First-principles data

Calculations on LaY2PS2 [P1] with N12 (remark: doubtful: it includes the strain energy of another functional's geometry) yield an energy of mixing ΔE_mix (reference states: Y3PS2 and La3PS2, both in space group C2/m) of 19.04 meV/atom.

Calculations on Nb2Rh [I4/mcm] with r2SCAN+SOC yield an electronic density of states near the Fermi level (within about 0.2 eV) of 0.779 states/eV per atom.

Calculations on a (11-20)-oriented surface of Y2ScN3 [P-3m1] (8.4 Å thin film) with HSEsol yield an electron affinity χ of 2.2 eV.

Calculations on L10 AuCu [P4/mmm] with r2SCAN+SOC (remark: doubtful: it includes the strain energy of another functional's geometry) yield a ΔH_f of -0.1 eV per atom. As measured, it has a formation enthalpy of -18 kJ/mol, or -0.0932 eV per atom (at 320 K, by liquid tin solution calorimetry).

Calculations on a (100)-oriented surface of Nb3Al2 [P4/mbm] (10.4 Å thin film) with HSE12s yield an electronic density of states near the Fermi level (within about 0.2 eV) of 0.606 states/eV per atom.

Calculations on Bi4Sb2Se3Te6 [P3m1] with HSE06+D3(BJ) yield a theoretical width of the largest electronic gap close to E_F of 0.641 eV and a theoretical energy gap between occupied and unoccupied states of 0.641 eV.

Calculations on neutral Si_Pt in PtPdNi2Si2 [P4mm] (relative to the pure elements, supercell of 24 atoms) with DFT-HSE06 (remark: doubtful: it includes the strain energy of another functional's geometry) yield a defect formation energy of 3.2 eV.

With r2SCAN+SOC, we obtain for BaZn2Sb2 [P4/nmm] (remark: doubtful: it includes the strain energy of another functional's geometry) a ΔH_f of -0.6 eV per atom.